Calculations on MgO (space group Fm-3m) (+0.8% uniaxial strain parallel to [001]) with HSE06@PBE yield a theoretical direct band gap of 6.450 eV. When unstrained MgO (rocksalt, Fm-3m) is measured, the band gap is 7.5 eV (direct).
With PBE0, we obtain for zinc blende AlAs (space group F-43m) (-1% uniaxial strain parallel to [001]) a theoretical direct band gap of 3.522 eV. Experimentally, unstrained AlAs (F-43m) has a smallest direct gap of 3.0 eV (approximate).
With HSE06@PBE, we obtain for SrZn2N2 (space group P-3m1) a theoretical direct band gap of 1.784 eV. When it is measured, the band gap is 1.6 eV (powder).
Calculations on GeS (space group R3m) with HSE06@PBE (remark: doubtful: the step to a band edge, which was taken from another method's bands, may not hold here) yield a theoretical direct band gap of 0.210 eV. Experimentally, GeS (Pnma) has a smallest direct gap of 1.6 eV (single crystal, room-temperature absorption).
With PBE, we obtain for niningerite (MgS) a theoretical direct band gap of 3.826 eV.
With PBEsol, we obtain for rock-salt SrTe (space group Fm-3m) (+3.6% biaxial strain in the (111) plane, other dimensions held) a theoretical direct band gap of 2.343 eV. When unstrained SrTe (Fm-3m) is measured, the smallest direct gap is 3.6 eV (optical spectroscopy).
With HSE06@PBE, we obtain for α-GaN (-1% uniaxial strain parallel to [0001]) a theoretical direct band gap of 3.253 eV. In the lab, unstrained GaN (wurtzite, P63mc) shows a band gap of 3.4 eV (at Γ).
With HSE06@PBE, we obtain for B3 AlP (-1% uniaxial strain parallel to [001]) a theoretical direct band gap of 4.131 eV. In experiments on unstrained AlP (F-43m), the smallest direct gap is 3.6 eV (298 K).